First-principles data

* Co3AgAl4 (space group P4/mmm), at 1.5 GPa: PET-MAD-S 1.6 (machine-learned potential) volume per atom 12 Å³ per atom
* TeS2 (space group R-3m): rev-vdW-DF2 volume per atom 25 Å³ per atom
* As4Se2S3 (space group C2/c), -1.2% uniaxial strain along [100]: rev-vdW-DF2 volume per atom 25 Å³ per atom
* monoclinic C6H4FNO (space group P2_1): rVV10 volume per atom 10 Å³ per atom
* tetragonal Cu8Co (space group I4/mmm): PBEsol volume per atom 11 Å³ per atom
* NiAs-type SnIr, -1.5% biaxial strain in the (11-20) plane: BEEF-vdW volume per atom 20 Å³ per atom; vs experiment: unstrained SnIr (P63/mmc): volume 19.05 Å³/atom (diffraction)
* triclinic C6Al2Cl10N2S4 (space group P-1): LDA volume per atom 20 Å³ per atom; vs experiment: volume 22.63 Å³/atom (293 K, diffraction)
* reidite (ZrSiO4) (space group I4_1/a), at 12 GPa: PBEsol volume per atom 9 Å³ per atom; vs experiment: ZrSiO4 (I41/a) at ambient pressure: volume 10.09 Å³/atom (diffraction)
* BaAg2GeSSe3 (space group Cm): r2SCAN volume per atom 26 Å³ per atom
* orthorhombic CuAu7 (space group Fmmm): vdW-DF2 volume per atom 20 Å³ per atom
* C16H10HgN4O2 (space group P-1): PET-OMat-S+D3(BJ) (machine-learned potential) volume per atom 10 Å³ per atom; vs experiment: volume 10.44 Å³/atom (85 K, diffraction)
* tetragonal Cd4SSe2Te (space group P-4m2), +0.5% uniaxial strain along [001]: HSE06 volume per atom 30 Å³ per atom
* cubic Mn3Si (space group Pm-3n): HISS (remark: doubtful) volume per atom 16 Å³ per atom; vs experiment: Mn3Si (Fm-3m): volume 11.67 Å³/atom (diffraction)
* MgYIr4 (space group F-43m): MACE-MPA-0 (machine-learned potential) volume per atom 17 Å³ per atom
* orthorhombic C6H10N2O4 (space group Ibam), at 6 GPa: rVV10 volume per atom 7 Å³ per atom; vs experiment: C6H10N2O4 (Ibam) at ambient pressure: volume 8.17 Å³/atom (293 K, diffraction)
* orthorhombic Fe5Pt6Co (space group Cmmm), at 10 GPa: EAM (force field) volume per atom 12 Å³ per atom
* face-centered cubic Al: r2SCAN volume per atom 16 Å³ per atom; vs experiment: volume 16.41 Å³/atom (diffraction)
* tetragonal AlCo3Ti2 (space group P4/mmm), -2.25% biaxial strain in the (001) plane: PBEsol volume per atom 12 Å³ per atom
* hexagonal Ni3TiSiGe (space group P-6m2), at 2 GPa: r2SCAN volume per atom 12 Å³ per atom
* orthorhombic GaZnRu2Cr (space group Pmmn): PET-OMat-S (machine-learned potential) volume per atom 14 Å³ per atom
* tetragonal Au5Co4 (space group I4/mmm): PBEsol volume per atom 14 Å³ per atom
* cubic Co2NbSb (space group Fm-3m): MACE-MPA-0 (machine-learned potential) volume per atom 15 Å³ per atom
* trigonal Mg3N2 (space group P-3m1), +1.5% biaxial strain in the (11-20) plane: MACE-MPA-0 (machine-learned potential) volume per atom 12 Å³ per atom
* CsPdO6Br (space group P312), +2.25% biaxial strain in the (11-20) plane: HSE06 volume per atom 17 Å³ per atom